DFT results

Ta2Ru4NiPt (P4/mmm) by r²SCAN → volume 14.3 Å³ per atom
Hf5TaSiC3 (P3m1) by MACE-MPA-0 (machine-learned potential) → volume 16.0 Å³ per atom
Zr6C (P-31m) by GGA-PBEsol → elastic constant C33 173.0 GPa, elastic constant C44 42.03 GPa, Poisson's ratio (Hill average) 0.305, longitudinal speed of sound in a polycrystal 5.127 km/s, transverse speed of sound in a polycrystal 2.715 km/s, elastic Debye temperature 330.4 K
α-Y2Si2O7 (P-1), -1% uniaxial strain along [001] by r²SCAN → energy relative to the unstrained cell 0.621 meV/atom, uniaxial stress, positive in tension -1.656 GPa
MgSc2Ge2 (P4/mbm) by r²SCAN → lattice constant a 6.966 Å, lattice constant c 3.978 Å, density 4.463 g/cm³, mean distance to the nearest neighbour 2.653 Å, shortest distance from Mg to its first shell of neighbours 2.752 Å, longest distance from Mg to its first shell of neighbours 2.752 Å
LiBi4Ta3O14 (C2/c) by CAM-B3LYP → calculated band gap 7.33 eV [measured: band gap 3.5 eV (UV-visible spectra)]
PdTaF6 (Fm-3m), at 6 GPa by GGA-PBEsol → volume 17.5 Å³ per atom
PdS6Br2 (P-1), uniaxial [001] strain of +1% by SOGGA11-X → calculated band gap 4.02 eV